First-principles data

tetragonal LiTiO2 (lithium titanium oxide) [P4/mmm, tetragonal] / LDA+U / calculated band gap 0.0 eV
cubic Li-Ir-Al compound LiIrAl2 [Fm-3m, cubic] / DFT (PBE) / lattice constant a 6.040 Å / density 7.630 g/cm³ / mean distance to the nearest neighbour 2.615 Å [observed: a = 6.006 Å (diffraction)]
tetragonal ordered Ge0.25Si0.75 [P-4m2, tetragonal] / DFT (PBE) / lowest optical phonon at the zone centre (negative if imaginary) 124.3 cm⁻¹
rhombohedral ordered AlTe0.5Se0.5 [R3m, rhombohedral], +2.25% shear, axes [11-20] and [0001] / PBE+D3(BJ) / energy relative to the unstrained cell 0.404 meV/atom / shear stress 0.210 GPa
orthorhombic Ti3MoCN [Imm2, orthorhombic], +3% [010] uniaxial strain / DFT (PBE) / density of states within about 0.2 eV of the Fermi level 0.471 states/eV per atom / energy relative to the unstrained cell 10.75 meV/atom / uniaxial stress, positive in tension 8.650 GPa
trigonal Zr2NbO6 (zirconium niobium oxide) [P-3m1, trigonal], biaxially strained by +2% in the (0001) plane / DFT (PBE) / strain normal to the (0001) plane -2.558 %
rhombohedral YAl3N4 (yttrium aluminum nitride) [R-3m, rhombohedral] / MACE-MPA-0 (machine-learned potential) / formation energy -1.2 eV per atom
CdZn2Te3 [C222] / DFT (PBEsol) / volume 27 Å³ per atom